DFT results

Calculations on LiCd [Pm-3m, cubic] with MACE-MPA-0 (machine-learned potential) (remark: without LO-TO splitting) yield a highest-frequency Γ mode without LO–TO splitting of 286 cm-1.
With HSE06, we obtain for ordered Cd0.5Mg0.5S0.5Se0.5 [P3m1, trigonal] a calculated minimum direct energy gap of 2.352 eV.
With PBE, we obtain for TiFe [Pm-3m, cubic] (remark: doubtful) a mean Fermi velocity ⟨vF⟩ of 4.114 10⁵ m/s.
Calculations on ScB3O6 [C2, monoclinic] with LAK yield a directionally averaged hole effective mass (harmonic mean) of 2.198 m_0.
With PBEsol, we obtain for β-Ag2Te a Hill-averaged shear modulus GH of 18.22 GPa, a Hill Young's modulus EH of 50.33 GPa, a Poisson's ratio (Voigt–Reuss–Hill average) of 0.381, a polycrystalline P-wave velocity of 3.303 km s⁻¹, an isotropic aggregate VS of 1.446 km s⁻¹ and a Debye temperature from elastic constants of 174.0 K. Experiment gives Ag2Te (P21/c) a Debye temperature of 150 K (α, monoclinic, 80 K).
Calculations on a 2D sheet of WTe2 (biaxially strained in plane by +0.8%) with PBE yield a density of states within about 0.2 eV of the Fermi energy of 0.156 states/eV per atom.
Calculations on Ga2AlN3 [Cm, monoclinic] (biaxially strained by +0.75% in the (001) plane) with PBEsol yield a calculated minimum direct energy gap of 2.468 eV. In experiments on Ga2AlN3 (alloy, P63mc), the band gap is 4.09 eV (film, photoluminescence peak).
Calculations on a 2D sheet of MoSSe (biaxially strained in plane by -1%) with GFN1-xTB (tight binding) yield an energy relative to the unstrained structure of 2.010 meV/atom and a mean in-plane 2D stress (positive = tensile) of -1.038 N/m.
With PBE, we obtain for WO3 [Pm-3m] (+3% uniaxial strain along [111]) a volume per atom of 14 Å^3/atom. In experiments on unstrained WO3 (P21/c), the volume is 13.22 Å³/atom (diffraction).
Calculations on CdI2-type PtSe2 ([1-100] axis strained by -3%, remaining dimensions unchanged) with optB88-vdW (remark: doubtful: it relaxed to a cell whose proportions differ from the given one's by over 8%) yield a lowest optical phonon frequency at Γ (imaginary shown as negative) of 160.6 cm-1.
Calculations on ordered Sc0.4In0.2Al0.2Ga0.2N [Cm, monoclinic] (biaxially strained by +3% in the (001) plane) with SevenNet-0 (machine-learned potential) yield a volume per atom of 11 Å^3/atom.
With MACE-MPA-0 (machine-learned potential), we obtain for ordered Hf0.5Ti0.5VSi4 [Cm, monoclinic] (biaxially strained by +0.5% in the (001) plane) a volume per atom of 14 Å^3/atom.
Calculations on Cd3ZnSe2Te2 [P3m1] (-3% uniaxial strain along [0001]) with Stillinger-Weber (force field) yield a volume per atom of 29 Å^3/atom.
With PBEsol, we obtain for LiRuCd2 [Fm-3m] a mean Fermi velocity ⟨vF⟩ of 4.302 10⁵ m/s.
With PBEsol, we obtain for HfW [P4/mmm, tetragonal] (with the lattice vectors of TiW) a mean nearest-neighbour distance of 2.643 Å and a mean distance between the hafnium site and the 12 closest atoms of 2.850 Å.
With SevenNet-l3i5 (machine-learned potential), we obtain for ordered MgSn0.5Si0.5N2 [I-4, tetragonal] (biaxially strained by -1% in the (001) plane) a volume per atom of 12 Å^3/atom.
With MACE-MPA-0 (machine-learned potential), we obtain for Co2Cu [P-3m1, trigonal] (biaxially strained by +1% in the (0001) plane) a volume per atom of 11 Å^3/atom.
Calculations on ordered In0.5Ga0.5N [P-4m2, tetragonal] (biaxially strained by +1% in the (001) plane) with LDA yield an energy relative to the unstrained structure of 1.578 meV/atom and a ⟨σ∥⟩ (tension positive) of 1.901 GPa.
With HSE06@PBE, we obtain for ordered Cd0.25Zn0.75S0.5Te0.5 [P-4m2, tetragonal] a calculated minimum direct energy gap of 1.583 eV.
Calculations on ordered Ge0.625Sn0.375 [P3m1, trigonal] with PBEsol yield a formation energy of 0.1 eV per atom.
Calculations on Pd6Ge2Si [P-62m, hexagonal] (ordered P-62m structure with 50% unlike-atom pairs) with SevenNet-l3i5 (machine-learned potential) yield a volume per atom of 15 Å^3/atom.
With optB88-vdW, we obtain for BiSbSeTe2 [R3m, rhombohedral] a volume per atom of 33 Å^3/atom.
Calculations on AlCoPtNi [Pmmm] (+2% uniaxial strain along [001]) with LDA yield a density of states within about 0.2 eV of the Fermi energy of 1.123 states/eV per atom, a mean Fermi velocity ⟨vF⟩ of 2.267 10⁵ m/s, a spin polarisation in the vicinity of the Fermi level of -50.18 % and a maximum local spin moment of 1.142 μB.
With PBE, we obtain for SnP3 [R-3m, rhombohedral] (under uniaxial strain of +1.5% in the [0001] direction) a volume per atom of 22 Å^3/atom. When unstrained SnP3 (R-3m) is measured, the volume is 20.65 Å³/atom (diffraction).
Calculations on Mg2Cd2SSeTe2 [Pmm2] (-0.5% biaxial strain in the (001) plane) with r2SCAN yield a volume per atom of 30 Å^3/atom.
Calculations on a 2D sheet of ZrPtS2Se2 (uniaxially strained in-plane by +1.5%, normal to a shortest lattice vector) with TPSS (remark: doubtful) yield an EA of 4.8 eV.
With PET-MAD-S 1.6 (machine-learned potential), we obtain for AuGaAl2Sb4 [Cm, monoclinic] a volume per atom of 29 Å^3/atom.
Calculations on NiO [R-3m, rhombohedral] with WC yield a volume per atom of 9 Å^3/atom. Experiment gives NiO (Fm-3m) a volume of 9.08 Å³/atom (diffraction).
With EAM (force field), we obtain for Fe3Co2Ni [P4/mmm, tetragonal] (under uniaxial strain of +3% in the [001] direction) an energy relative to the unstrained structure of 1.765 meV/atom and an axial stress under uniaxial loading (tensile positive) of 1.623 GPa.
Calculations on Ga3P2As [P3m1, trigonal] with PW91 yield a calculated E_gap of 1.3 eV.
Calculations on Cu2Cr3GaO8 [R-3m, rhombohedral] with PBE+U yield a volume per atom of 11 Å^3/atom.
With WC, we obtain for Ba3HfTi2O9 [Amm2, orthorhombic] a calculated minimum direct energy gap of 2.908 eV.